Task: estimate the PBEsol result for FeV3As2 (P-4m2).
Answer: density 7.60 g/cm^3 and density of states at the Fermi energy 1.14 per eV per atom

Q: What does r2SCAN+U give for O'3-NaNiO2 (C2/m)?
A: The largest atom-resolved magnetic moment is 0.99 μB, the magnetisation μ0M is 0.00 T and the energy of the lowest non-ferromagnetic order relative to the ferromagnetic state is -4.3 meV per magnetic atom.
In the lab, it shows an ordered moment of 1 μB (monoclinic Jahn-Teller distorted layered structure, powder, for Ni, neutron diffraction).

Q: What does HSE06 give for barium germanate (BaGeO3) (Cmcm)?
A: The computed minimum direct band gap is 5.09 eV and the density is 4.95 g/cm^3.
As measured, BaGeO3 (hexagonal) has a density of 4.73 g/cm³.

Q: What does r2SCAN give for VZnAgO4 (I-4)?
A: The density is 4.55 g/cm^3 and the cohesive energy of the solid is 4.70 eV/atom.

Q: What does HSEsol give for CdBaS2 (I-42d)?
A: The computed energy band gap is 2.67 eV.

Task: estimate the r2SCAN result for CrYB4 (Cmmm).
Answer: volume 9.8 A^3/atom
When CrYB4 (Pbam) is measured, the volume is 9.87 Å³/atom (diffraction).

Task: estimate the r2SCAN+rVV10 result for Ag2Tl2SiS4 (C2/c).
Answer: density 6.15 g/cm^3, signed distance to the hull of all other phases (positive above) -4 meV/atom and cohesive energy of the solid 3.64 eV/atom

Q: What does PBE give for PdMg2 (Fm-3m)?
A: The total magnetic moment per atom is 0.00 μB/atom.

Task: estimate the r2SCAN result for Cd2Ca4AsP3 (Cm).
Answer: volume 24.2 A^3/atom

Q: What does r2SCAN+rVV10 give for MoNbCl8 (C2)?
A: The largest atom-resolved magnetic moment is 0.62 μB and the magnetisation μ0M is 0.00 T.

Q: What does rev-vdW-DF2 give for Be4KAsSe3 (Amm2)?
A: The density is 3.34 g/cm^3 and the signed distance to the hull of all other phases (positive above) is 54 meV/atom.

Task: estimate the r2SCAN+rVV10 result for TiIn2Br6 (Fm-3m).
Answer: density 4.74 g/cm^3, signed distance to the hull of all other phases (positive above) 22 meV/atom and cohesive energy of the solid 3.21 eV/atom